First-principles data

formula & space group & case & functional & calculated Eg [eV] & observed \\
\hline
HgIn4As4S & R3m & - & HISS & 0.7 & - \\
BiO₄P₄Sb₃ & P1, triclinic & - & M06-SX & 1.6 & - \\
Cl₆GeHg & R3̄, rhombohedral & - & WC & 1.0 & - \\
CNbSiTi & P6₃mc, hexagonal & - & r2SCAN+SOC & 0.0 & - \\
Mg4Mn4Sn2SiGe & Imm2 & - & PBEsol+DMFT & 0.0 & - \\
blue gold (AuIn₂) & - & under biaxial strain of -0.5% in the (110) plane & r2SCAN-L & 0.0 & unstrained AuIn2 (Fm-3m): band gap = 0 eV (a metal, no gap) \\
Ba₂Pt₂Zn & R3̄m, rhombohedral & in the Ba₂Rh₂Zn lattice & HSEsol & 0.0 & - \\
AlInSe₂ & Cm, monoclinic & - & DFT-PBEsol & 0.5 & - \\
WTi5 & R32 & - & DFT-r2SCAN & 0.0 & - \\
BaBi₂Cu₂ & P4/nmm, tetragonal & - & OFR2 & 0.0 & - \\
HgSb2Se2Cl2 & C2/m & +1.6% biaxial strain in the (001) plane & GW (G₀W₀@PBE) & 1.5 & - \\
CaHfN₂ & I4₁/amd, tetragonal & - & DFT-HSE06 & 1.0 & - \\
Sr2Mg3O5 & Immm & +1.6% uniaxial strain along [001], other dimensions held & r2SCAN+D3(BJ)-ATM & 2.4 & - \\
AlAsGa₂P₂ & I4̄m2, tetragonal & pressure: 4 GPa & TASK & 2.2 & - \\
AlB2-type MgB2 & P6/mmm & - & WC & 0.0 & band gap = 0 eV (a metal, no gap) \\
Lu2O2S & P-3m1 & - & DFT-HSE06 & 4.2 & optical gap = 4.48 eV (at an unstated temperature, by diffuse reflectance, on a powder) \\
Al₂AsS₃Sc₂ & Imm2, orthorhombic & - & SCAN+rVV10 & 0.0 & - \\
Bi₂Ge₂O₇ & C2/m, monoclinic & in the Bi₂Si₂O₇ lattice & DFT (LDA) & 2.0 & - \\
CdPbSe₄Sn₂ & P2/m, monoclinic & under biaxial strain of +1.6% in the (001) plane & HISS & 0.0 & - \\
AlInO₆Y₂ & Cm, monoclinic & - & r2SCAN+rVV10 & 3.3 & - \\
chalcopyrite BCuSe₂ & - & under uniaxial strain of -4.5% in the [001] direction, other dimensions fixed & CAM-B3LYP & 5.0 & - \\
Ag2SiS3 & Cc & -1% uniaxial strain along [010] & DFT-PBEsol & 1.2 & - \\
Al₂INaS₃ & Cm, monoclinic & - & DFT-r2SCAN & 2.9 & - \\
Al₄ScTa₂ & I4/mmm, tetragonal & - & AM05 & 0.0 & - \\